{"compound": "caesium hexafluoromanganate(IV)", "space_group": "No. 164", "system": "-2% biaxial strain parallel to (0001)", "method": "DFT (PBEsol)", "largest atomic spin magnetic moment [μ_B]": 2.692, "E_MCA (positive: easy axis, negative: easy plane) [meV/atom]": 0.007, "uniaxial magnetocrystalline anisotropy constant K_u (positive for easy axis) [MJ/m³]": 0.067, "local orbital moment on the most magnetic species [μ_B]": -0.024, "energy relative to the unstrained structure [meV/atom]": 3.072, "⟨σ_∥⟩ (tension positive) [GPa]": -1.163}
{"compound": "KWOsO₆ (potassium tungsten osmium oxide)", "space_group": "No. 149", "method": "TM", "largest atomic spin magnetic moment [μ_B]": 2.058, "median of the optical transition energies [eV]": 5.218}
{"compound": "KCrF₂Cl₂", "space_group": "No. 123", "method": "vdW-DF-cx", "remark": "not the ground state", "largest atomic spin magnetic moment [μ_B]": 2.732}
{"compound": "scheelite gadolinium(III) arsenate", "method": "r2SCAN meta-GGA", "largest atomic spin magnetic moment [μ_B]": 6.893}
{"compound": "osmium(IV) chloride", "space_group": "No. 65", "method": "r²SCAN+rVV10", "largest atomic spin magnetic moment [μ_B]": 1.417}
{"compound": "RbFeO₆I", "space_group": "No. 149", "system": "at p = 20 GPa", "method": "HLE17", "largest atomic spin magnetic moment [μ_B]": 1.869}
{"compound": "Ca2ScMoO6", "space_group": "C2/m", "method": "HSE06 hybrid DFT", "remark": "doubtful", "largest atomic spin magnetic moment [μ_B]": 0.807}
{"compound": "InMnVF₆ (indium manganese vanadium fluoride)", "space_group": "No. 149", "method": "PBEsol+U", "largest atomic spin magnetic moment [μ_B]": 4.673}
{"compound": "CsTiSe₂ (cesium titanium selenide)", "space_group": "No. 15", "system": "-1% biaxial strain parallel to (100)", "method": "LAK", "largest atomic spin magnetic moment [μ_B]": 0.885}
{"compound": "Nb₃VSe₈ (niobium vanadium selenide)", "space_group": "No. 187", "method": "SCAN+rVV10", "largest atomic spin magnetic moment [μ_B]": 1.211}
{"compound": "MnN", "space_group": "I4/mmm", "system": "+1% biaxial strain in the (001) plane", "method": "HSE12", "largest atomic spin magnetic moment [μ_B]": 3.634, "experiment": "unstrained MnN (theta-MnN, tetragonally distorted NaCl type, I4/mmm): ordered moment 3.3 μB (for Mn, 300 K, neutron powder diffraction)"}
{"compound": "AgNi2IO6", "space_group": "R3", "method": "GAM", "remark": "not the ground state; doubtful", "largest atomic spin magnetic moment [μ_B]": 1.447}
{"compound": "Mg₇CuO₈ (magnesium copper oxide)", "space_group": "No. 123", "method": "HSE06 hybrid DFT", "largest atomic spin magnetic moment [μ_B]": 0.777}
{"compound": "RhSeSO₈", "space_group": "No. 8", "method": "HSE06+D3(BJ)", "largest atomic spin magnetic moment [μ_B]": 0.727}
{"compound": "La₂NiGaO₆ (lanthanum nickel gallium oxide)", "space_group": "No. 12", "system": "alternating spin-up and spin-down (010) planes", "method": "DFT (PBEsol)", "largest atomic spin magnetic moment [μ_B]": 0.648, "total energy relative to the FM-initialised calculation [meV per Ni atom]": 12.95}
{"compound": "T-phase bismuth iron oxide", "system": "uniaxially strained by -1.5% along [100]", "method": "optB88-vdW", "largest atomic spin magnetic moment [μ_B]": 3.673, "experiment": "unstrained BiFeO3 (rhombohedrally distorted perovskite, R3c): ordered moment 4.11 μB (single crystal, for Fe)"}